DFT results

GGA-PBEsol gives CaHgC2O6 (space group R-3) (remark: without LO-TO splitting) a highest Γ-point phonon frequency of 1375 cm⁻¹.
MACE-MPA-0 (machine-learned potential) gives RuFe2Co (space group P4/mmm) (remark: without LO-TO splitting) a highest Γ-point phonon frequency of 234 cm⁻¹.
GFN1-xTB (tight binding) gives W3ReS2Se6 (space group P3m1) (remark: doubtful: it relaxed to a cell whose proportions differ from the given one's by over 8%; without LO-TO splitting) a highest Γ-point phonon frequency of 412 cm⁻¹.
PET-OMAD-S (machine-learned potential) gives ordered Ga0.5Al0.5 (space group R-3m) ((0001)-plane biaxial strain: -3%) (remark: without LO-TO splitting) a highest Γ-point phonon frequency of 237 cm⁻¹.
PET-OMat-S (machine-learned potential) gives osbornite (TiN) (remark: without LO-TO splitting) a highest Γ-point phonon frequency of 487 cm⁻¹.
GGA-PBE gives ordered AlP0.5As0.5 (space group R3m) (under uniaxial strain of +1.5% in the [11-20] direction) (remark: without LO-TO splitting) a highest Γ-point phonon frequency of 407 cm⁻¹.
In the lab, HfSiO4 (I41/amd) shows a highest zone-centre phonon of 1018 cm⁻¹ (Raman spectroscopy). GGA-PBE gives HfSiO4 (space group Cmmm) (remark: without LO-TO splitting) a highest Γ-point phonon frequency of 831 cm⁻¹.
r²SCAN+D4 gives magnesium gallium aluminum selenide (MgGaAlSe4) (space group I-4) (remark: without LO-TO splitting) a highest Γ-point phonon frequency of 370 cm⁻¹.
PBEsol+D3 gives ordered Cd0.5Hg0.5Te (space group Pmn21) (remark: without LO-TO splitting) a highest Γ-point phonon frequency of 167 cm⁻¹.
GGA-PBE gives yttrium indium nitride (YInN2) (space group P4/nmm) ((001)-plane biaxial strain: -0.75%) (remark: without LO-TO splitting) a highest Γ-point phonon frequency of 567 cm⁻¹.
GGA-PBEsol predicts that calcium copper selenide (CaCuSe2) (space group P4/mmm) (remark: without LO-TO splitting) has a highest Γ-point phonon frequency of 247 cm⁻¹.
LDA predicts that Ge2Si (space group C2/m) (remark: without LO-TO splitting) has a highest Γ-point phonon frequency of 472 cm⁻¹.
r²SCAN+D3(BJ) gives hcp Tl (remark: without LO-TO splitting) a highest Γ-point phonon frequency of 90 cm⁻¹.
MACE-MPA-0 (machine-learned potential) gives Ta2AuMg intermetallic (space group Pmmm) (remark: without LO-TO splitting) a highest Γ-point phonon frequency of 265 cm⁻¹.
GGA-PBEsol predicts that yttrium scandium indium nitride (YScInN3) (space group P3m1) (under uniaxial strain of -2% in the [0001] direction) (remark: without LO-TO splitting) has a highest Γ-point phonon frequency of 591 cm⁻¹.
MACE-MPA-0 (machine-learned potential) predicts that cubic CaVO3 (space group Pm-3m) (remark: without LO-TO splitting) has a highest Γ-point phonon frequency of 547 cm⁻¹.
GGA-PBE predicts that yttrium scandium nitride (YSc2N3) (space group C2/m) ((001)-plane biaxial strain: +1%) (remark: without LO-TO splitting) has a highest Γ-point phonon frequency of 588 cm⁻¹.
r²SCAN gives a two-dimensional structure of TiSnSSe3 (uniaxially strained by +2% along a shortest lattice vector) (remark: without LO-TO splitting) a highest Γ-point phonon frequency of 320 cm⁻¹.
optB88-vdW gives B2 ZrRu (space group Pm-3m) (remark: without LO-TO splitting) a highest Γ-point phonon frequency of 180 cm⁻¹.
GGA-PBEsol gives hexagonal delafossite CuScO2 (remark: without LO-TO splitting) a highest Γ-point phonon frequency of 740 cm⁻¹.
As measured, GeTe (R3m) has a highest zone-centre phonon of 123 cm⁻¹ (Raman). LDA gives α-GeTe (remark: without LO-TO splitting) a highest Γ-point phonon frequency of 135 cm⁻¹.
PET-OMat-S (machine-learned potential) predicts that LiAg2BN2 (space group I4/mmm) (remark: without LO-TO splitting) has a highest Γ-point phonon frequency of 1662 cm⁻¹.
PET-MAD-S 1.6 (machine-learned potential) gives ordered Cd0.5Hg0.5S (space group P4/mmm) (remark: without LO-TO splitting) a highest Γ-point phonon frequency of 268 cm⁻¹.
GGA-PBEsol gives NiAs-type AlP (space group P63/mmc) (remark: without LO-TO splitting) a highest Γ-point phonon frequency of 431 cm⁻¹.